Computed values

When monoclinic BeP2 (C2/c, no. 15) (carriers: electrons) is calculated with full matrix elements in PBEsol, on HSE06's bands, the electron mobility from full matrix elements is 460 cm²/(V s).
When Hg2AuPO4 (Pbam) is calculated with r²SCAN, the density is 9.14 g/cm³, the energy above competing phases is 61 meV/atom and the cohesive energy is 3.59 eV/atom.
We ran r2SCAN+rVV10 on rhombohedral AgSbTe3 (R-3m, no. 166) and found that its net magnetic moment is 0.0 μB/atom.
We ran r2SCAN+rVV10 on trigonal Bi6ZrTe5 (P-3m1, no. 164) and found that its shear modulus is 17 GPa and its Young's modulus is 42 GPa.
We ran r2SCAN with the gap of HSE06, with independent particles on Si7Se12S2 (Ibam) and found that its film's extinction coefficient k at 193 nm is 0.91 and its film's refractive index n at 193 nm is 2.44.
When cubic MnBe3 (2 1 1) (Pm-3m, no. 221) is calculated with PBEsol, the surface energy is 3.0 J/m2.
When orthorhombic CdSb2 (Pna2_1, no. 33) is calculated with r2SCAN+rVV10, the density is 5.58 g/cm³, the energy above competing phases is 38 meV/atom and the cohesive energy is 2.32 eV/atom.
We ran r²SCAN on the (11-20) surface of Al2Sn3F12 (R3c) (remark: perhaps lowered by a distortion) and found that its surface energy is 0.2 J/m2.
When rhombohedral FeIrO2 (R-3m, no. 166) is calculated with Meep, on r2SCAN+U, the wire-grid extinction ratio at 365 nm is 16.4 dB and the wire-grid transmittance at 365 nm is 61 %.
Measurements on MgTe (F-43m) find a band gap of 3.67 eV (2 K). When NiAs-type MgTe (P6_3/mmc, no. 194) is calculated with HSE06, the theoretical least direct gap is 2.72 eV.
When cubic Ba3BiO (Pm-3m, no. 221) is calculated with r2SCAN+rVV10, the formation energy is -1.8 eV/atom.
When Ba4HfBi4 (P-43n) is calculated with r2SCAN+rVV10, the formation energy is -1.0 eV/atom.